With r²SCAN, we obtain for Pd2CoCuIn8 (I4/mmm) a density of states within about 0.4 eV of the Fermi level of 0.434 states/eV per atom.

With r²SCAN, we obtain for the (100) surface of TaRhNiZn (I-4m2) (3.9 Å film) a density of states within about 0.2 eV of the Fermi level of 0.551 states/eV per atom.

With HSE, we obtain for a (11-20) slab of rhombohedral ZrCaP2 (R3m, rhombohedral) (7.6 Å thick film) a calculated band gap of 0.6 eV.

Calculations on monoclinic CuI2Br (P21/m, monoclinic) with rSCAN (remark: doubtful: it includes the strain energy of another functional's geometry) yield a formation energy of -0.4 eV/atom.

Calculations on Br substituting for N in RuN2 (Pnnm) (1 in 16) with MACE-MPA-0 (machine-learned potential) yield a substitution energy of 2.6 eV.

With PET-OMat-S (machine-learned potential), we obtain for a (100) slab of tetragonal ordered InP0.8As0.2 (I-4, tetragonal) (18.7 Å thick film) a surface energy of 0.7 J/m2.

With GGA-PBEsol, we obtain for a Ti_Ac center in rhombohedral AcNa2RbI6 (R3, rhombohedral) (1 out of 4) a net spin moment of the cell of 1 μB and a largest spin moment on one atom of 0.930 μB.

With r²SCAN, we obtain for the (100) surface of Ag3PTe4 (Pmn21) (8.7 Å film) a surface energy of 0.2 J/m2.

With r²SCAN+D3(BJ)-ATM, we obtain for a Lu_Sn center in rutile SnO2 (P42/mnm, tetragonal) (1 out of 8) (remark: doubtful: the moment doesn't fit the electron count, so bands are partly filled on this k-mesh) a calculated widest gap near the Fermi level of 2.079 eV and a calculated gap between filled and empty levels of 0.000 eV. Experimentally, undoped SnO2 (rutile, P42/mnm) has a band gap of 3.8 eV (powder, UV-vis-NIR diffuse reflectance).

Calculations on Ga substituting for In (site 3 of 5) in In5AlN5As (P1) (1 in 10) with DFT-LDA (remark: doubtful: it includes the strain energy of another functional's geometry) yield a substitution energy of -0.2 eV.

Calculations on a Rb_Ba center in tetragonal PdBa2O2F2 (I4/mmm, tetragonal) (1 out of 10) with r²SCAN yield a substitution energy of 4.0 eV.

With GGA-PBEsol, we obtain for a (010) slab of orthorhombic Ni5Ru (Pmmn, orthorhombic) (3.7 Å thick film) a surface energy of 2.6 J/m2.

Calculations on monoclinic Sn3AgNi3 (Cm, monoclinic) with r²SCAN+rVV10 (remark: doubtful: it includes the strain energy of another functional's geometry) yield a formation energy of -0.1 eV/atom.

With HSE, we obtain for a (100) film of Sc3PdO (about 9 Å thick (on the ordered crystal's own axes)) a calculated band gap of 0.0 eV.

With optPBE-vdW, we obtain for a (010) slab of monoclinic La3NPBi (P21/m, monoclinic) (8.6 Å thick film) an ionization energy of 3.3 eV.

Calculations on tetragonal AlAg4CuCo2 (P4mm, tetragonal) with BEEF-vdW yield a net magnetic moment of 0.2 μB/atom.